Computed values

| crystal | space group | system | theory | remark | result | lab value |
|---|---|---|---|---|---|---|
| C6H6Cl6FeO9Ru2 | P-1 | at 1 GPa | r2SCAN+rVV10 | - | a-axis length 6.559 Å; b lattice parameter 11.54 Å; length of lattice vector c 12.22 Å; ρ_calc 2.630 g/cc; mean nearest-neighbor separation 1.408 Å; shortest H nearest-neighbour distance 0.975 Å | C6H6Cl6FeO9Ru2 (P-1): a = 6.91, b = 11.773, c = 12.556 Å (single crystal, 120 K, single-crystal X-ray diffraction, on the paper's own axes) |
| tetragonal Bi2Ca2RbCs | P4mm, #99 | - | PET-MAD-S 1.6 (machine-learned potential) | - | G_VRH 10.45 GPa; VRH Young's modulus 25.62 GPa; C11 37.07 GPa; C12 2.25 GPa; C13 9.13 GPa; C33 25.21 GPa | - |
| tetragonal NiLaAs2 | P4/nmm, #129 | - | optB88-vdW | - | N(E) within ~0.2 eV of EF 0.747 states/eV per atom | - |
| orthorhombic Fe3BaO4 | Cmmm, #65 | - | PET-OMat-S (machine-learned potential) | doubtful: it relaxed to a cell whose proportions differ from the given one's by over 8% | bulk modulus K 72 GPa | - |
| KNaSr2Cl6 | R3 | -1.6% biaxial strain in the (10-10) plane | LC-ωPBE | - | computed band gap Eg 12.02 eV | - |
| orthorhombic HgAu2GeS4 | Pmn21, #31 | - | DFT-HSE06 | - | formation energy -0.15 eV/atom | - |
| cubic germanium(II) sulfide | Fm-3m, #225 | - | MACE-MPA-0 (machine-learned potential) | - | formation energy -0.20 eV/atom | GeS (orthorhombic, Pnma): formation enthalpy = -69 kJ/mol |
| C4H10N2S4 | P21/c | at 2 GPa | PBE0 | - | computed direct band gap 2.183 eV | - |
| hexagonal PbTiScN | P-6m2, #187 | - | DFT-HSE06 | - | computed band gap Eg 0.00 eV | - |
| orthorhombic Ti6ZrHfN8 | Fmmm, #69 | applied [100]–[010] shear of +3% | mBEEF | - | N(E) within ~0.4 eV of EF 0.399 states/eV per atom | - |
| monoclinic SnGe3O8 | C2/m, #12 | uniaxial strain ε = +1% along [100] | GLLB-SC | - | computed band gap Eg 3.19 eV | - |
| BaCaCdP2 | Cmc21 | - | DFT-PBEsol | - | hole conductivity effective mass (directional harmonic mean) 0.394 m_e | - |